Computed values

tetragonal CePd2Si2(100) surface [I4/mmm, No. 139], film thickness 4.1 Å by r2SCAN -> magnetic moment 0.18 μ_B/atom
monoclinic CrLaOSe2 [C2/m, No. 12] by r2SCAN -> magnetic moment 0.60 μ_B/atom
monoclinic Ag2Cr2S6Sb(010) surface [C2/m, No. 12], film thickness 5.4 Å by r2SCAN -> magnetic moment 0.45 μ_B/atom
SrCo2Sb2 [I4/mmm], (101) surface, 4.0 Å film by PBEsol (remark: doubtful) -> magnetic moment 0.30 μ_B/atom
rhombohedral AlFe3Ge(10-11) surface [R-3m, No. 166], film thickness 8.4 Å by r2SCAN -> magnetic moment 1.43 μ_B/atom
cubic CoGeMn2 [F-43m, No. 216] by r2SCAN -> magnetic moment 2.24 μ_B/atom; vs experiment: saturation moment per atom = 0.7475 μB (polycrystal, 5 K, SQUID)
Co2SiTi, thin (110)-oriented layer, about 8 Å thick, with rhodium in place of the outermost cobalt by r2SCAN (remark: doubtful) -> magnetic moment 0.26 μ_B/atom
CdI2-type Br2V [P-3m1, No. 164], freestanding sheet, layer count 2 by LDA (VWN) (remark: not the ground state) -> magnetic moment 1.00 μ_B/atom
orthorhombic Fe2Pt5Rh2(010) surface [Fmmm, No. 69], film thickness 11.4 Å by PBEsol -> magnetic moment 0.91 μ_B/atom
cubic CoFeGaRh(110) surface [F-43m, No. 216], film thickness 8.2 Å by optPBE-vdW -> magnetic moment 1.14 μ_B/atom
Ni6AgBi [P4/mmm] by r2SCAN (remark: doubtful) -> magnetic moment 0.29 μ_B/atom
monoclinic Ni7Pd3 [C2/m, No. 12] by HSE06 (remark: doubtful: the cells may be in different spin or electronic states, so their differences needn't come from the stated change) -> magnetic moment 0.71 μ_B/atom
monoclinic I4MoOTl [C2, No. 5], freestanding sheet, 1-layer-thick film by PBEsol+SOC (remark: not the ground state) -> magnetic moment 0.14 μ_B/atom
cubic FePdRhZn [F-43m, No. 216] by PBEsol+SOC -> magnetic moment 0.99 μ_B/atom
tetragonal Al2Cr(001) surface [I41/amd, No. 141], film thickness 11.5 Å by HSE06 -> magnetic moment 1.17 μ_B/atom
hexagonal Al3CrLa2 [P63/mmc, No. 194] by r²SCAN+rVV10 -> magnetic moment 0.55 μ_B/atom